Calculated properties

Task: estimate the AM05 result for tantalum nitride (TaN) (P6_3/mmc).
Answer: atomic volume 10 Å^3/atom
Experimentally, it has a volume of 9.89 Å³/atom (diffraction).

Q: What does GGA-PBEsol give for InGa4AlAs6 (P3m1) (-1.5% uniaxial strain along [0001])?
A: The theoretical E_gap is 0.3 eV.

Q: What does r²SCAN give for hexagonal perovskite rubidium nickel chloride (biaxial ε_∥ = -2.25%, (0001) plane)?
A: The maximum spin magnetic moment on a single atom is 1.594 μ_B, the strain energy E_s is 4.133 meV atom⁻¹ and the average in-plane stress (tensile positive) is -1.266 GPa.
As measured, unstrained RbNiCl3 (P63/mmc) has an ordered moment of 1.2 μB (for Ni, neutron diffraction).

Task: estimate the revPBE result for WMoSi4 (C2/m) (-4.5% biaxial strain in the (001) plane).
Answer: DOS near E_F (about ±0.2 eV) 0.111 states/eV per atom

Task: estimate the GFN1-xTB (tight binding) result for ordered Si2.5Ge0.5C2 (R3m) (at p = 12 GPa) (remark: doubtful: it relaxed to a cell whose proportions differ from the given one's by over 8%).
Answer: DOS near E_F (about ±0.2 eV) 0.094 states/eV per atom

Task: estimate the vdW-DF-cx result for NiFeMn (P3m1).
Answer: DOS near E_F (about ±0.2 eV) 1.321 states/eV per atom and ⟨v_F⟩ 2.732 10⁵ m/s

Q: What does PET-OMat-S (machine-learned potential) give for Si8C5Ge3 (Cm) (ε = +2.4% along [001], all other strain components zero)?
A: The strain energy E_s is 6.110 meV atom⁻¹ and the tension-positive uniaxial stress is 5.682 GPa.

Q: What does HSE06@PBE give for Ca4CTeI2 (C2/m)?
A: The theoretical lowest direct bandgap is 1.832 eV.